First-principles data

r2SCAN+SOC gives a neutral titanium vacancy (15-fold site) in Ti$_{10}$VSb$_5$ (space group C2, monoclinic) (32-atom supercell) a density of states within about 0.4 eV of the Fermi level of 0.959 states/eV per atom.
r2SCAN predicts that a neutral iridium-on-yttrium antisite defect in Y$_2$Ir$_3$Ga (space group R-3m, rhombohedral) (48-atom supercell) has a density of states within about 0.4 eV of the Fermi level of 0.627 states/eV per atom.
LDA predicts that Al substituting for Zn in Ti2RuZn (space group P4/mmm) (1 in 8) has a density of states within about 0.4 eV of the Fermi level of 0.621 states/eV per atom.
r2SCAN predicts that an indium-on-aluminum substitution (site 1 of 5) in NiAg$_4$Al$_5$ (space group Pm, monoclinic) (1/20 substitution) has a density of states within about 0.4 eV of the Fermi level of 0.266 states/eV per atom.
OFR2 gives ordered Ti$_5$Al$_{0.5}$Ga$_{0.5}$ (space group C2/m, monoclinic) a density of states within about 0.4 eV of the Fermi level of 1.257 states/eV per atom.
r2SCAN gives a neutral hafnium vacancy in HfSe (space group P6$_3$/mmc, hexagonal) (36-atom supercell) a density of states within about 0.4 eV of the Fermi level of 0.335 states/eV per atom.
SCAN predicts that a neutral Mo vacancy in Mo4Cr5 (space group I4/mmm) (27-atom cell) has a density of states within about 0.4 eV of the Fermi level of 0.750 states/eV per atom.
HSE06 gives a ruthenium-on-palladium substitution (site 2 of 2) in D022 NbPd$_3$ (1/27 substitution) a density of states within about 0.4 eV of the Fermi level of 0.355 states/eV per atom.
r2SCAN+rVV10 gives a neutral native aluminum interstitial in CaAl$_2$Si$_2$ (space group P6$_3$/mmc, hexagonal) (30-atom supercell) a density of states within about 0.4 eV of the Fermi level of 0.192 states/eV per atom.
rev-vdW-DF2 gives BaMg2PtAu (space group Fmm2) a density of states within about 0.4 eV of the Fermi level of 0.409 states/eV per atom.
HSE06 gives a neutral H interstitial in Ca3AuIn3Ge2 (space group P31m) (27-atom cell) a density of states within about 0.4 eV of the Fermi level of 0.184 states/eV per atom.
PBEsol predicts that a gallium-on-silicon substitution (6-fold site) in Hf$_2$Ni$_{12}$Si$_7$ (space group P-3, trigonal) (1/14 substitution) (remark: doubtful: the average over energy may be far from the value at the Fermi level itself, and can even change the other way) has a density of states within about 0.4 eV of the Fermi level of 0.493 states/eV per atom.
TM gives Ba$_6$RhPd$_2$Au (space group R3, rhombohedral) a density of states within about 0.4 eV of the Fermi level of 0.640 states/eV per atom.
r2SCAN predicts that an iron-on-manganese substitution in hexagonal MnCoGe (with 16.7% iron) has a density of states within about 0.4 eV of the Fermi level of 0.492 states/eV per atom, a spin polarisation near the Fermi level of -17.33 %, a net spin moment of the cell of 25.03 μB and a largest spin moment on one atom of 3.643 μB.
BEEF-vdW gives InGa$_2$ (space group Fd-3m, cubic) (remark: doubtful) a density of states within about 0.4 eV of the Fermi level of 0.489 states/eV per atom.
HSE12s predicts that HfZrTi$_2$N$_4$ (space group P4/mmm, tetragonal) has a density of states within about 0.4 eV of the Fermi level of 0.357 states/eV per atom.
PBEsol predicts that a neutral tantalum vacancy (site 1 of 3) in Ta$_5$Ru$_6$Cu (space group Immm, orthorhombic) (24-atom supercell) has a density of states within about 0.4 eV of the Fermi level of 0.453 states/eV per atom.
optB88-vdW gives Sc2Rh3Ga (space group P-3m1) a density of states within about 0.4 eV of the Fermi level of 0.340 states/eV per atom.
AM05 gives a neutral germanium vacancy (4-fold site) in Sr$_2$Zn$_4$AlGe$_3$ (space group P-4m2, tetragonal) (30-atom supercell) a density of states within about 0.4 eV of the Fermi level of 0.256 states/eV per atom.
PBEsol predicts that a niobium-on-molybdenum substitution in alpha-MoB$_2$ (with 25% niobium) has a density of states within about 0.4 eV of the Fermi level of 0.436 states/eV per atom.
PBEsol predicts that Ga substituting for Pb in PbSi3 (space group P-4m2) (1 in 8) has a density of states within about 0.4 eV of the Fermi level of 0.204 states/eV per atom.
r2SCAN gives CrAl (space group Imma, orthorhombic) a density of states within about 0.4 eV of the Fermi level of 0.740 states/eV per atom.
r2SCAN predicts that PdTl$_2$ (space group I4/mcm, tetragonal) has a density of states within about 0.4 eV of the Fermi level of 0.404 states/eV per atom.
r2SCAN gives Co (space group Fm-3m) a density of states within about 0.4 eV of the Fermi level of 0.742 states/eV per atom, a spin polarisation near the Fermi level of -66.07 % and a largest spin moment on one atom of 1.874 μB. When Co (cubic close-packed (fcc), nanocrystalline, Fm-3m) is measured, the ordered moment is 1.8 μB (film, 21.6 nm, for Co, 300 K, SQUID magnetometry).
PBEsol predicts that Mg$_3$TiRh$_4$ (space group P4/mmm, tetragonal) has a density of states within about 0.4 eV of the Fermi level of 0.416 states/eV per atom.
HISS gives C substituting for N in Zr4PN2 (space group Cmcm) (1 in 8) a density of states within about 0.4 eV of the Fermi level of 0.315 states/eV per atom.
HSE06 predicts that a cadmium-on-indium substitution in CsCl-type RhIn (1/16 substitution) has a density of states within about 0.4 eV of the Fermi level of 0.339 states/eV per atom.
PBEsol predicts that a hafnium-on-niobium substitution (site 2 of 7) in Ti$_3$Nb$_{13}$ (space group Amm2, orthorhombic) (with 7.69% hafnium) has a density of states within about 0.4 eV of the Fermi level of 1.488 states/eV per atom.
r2SCAN gives a neutral Ti vacancy (8-fold site) in Ti5Co3 (space group P63/mcm) (32-atom cell) a density of states within about 0.4 eV of the Fermi level of 1.031 states/eV per atom.
r2SCAN predicts that the neutral hydrogen interstitial in SrGa$_6$ (space group P4/mmm, tetragonal) (28-atom supercell) has a density of states within about 0.4 eV of the Fermi level of 0.283 states/eV per atom.
r2SCAN gives I substituting for Te in Sc2TeSe (space group R3m) (14.3% I) a density of states within about 0.4 eV of the Fermi level of 0.570 states/eV per atom.
PBEsol predicts that Co$_6$GaAl$_5$ (space group Cmmm, orthorhombic) (remark: doubtful: the average over energy may be far from the value at the Fermi level itself, and can even change the other way) has a density of states within about 0.4 eV of the Fermi level of 0.521 states/eV per atom.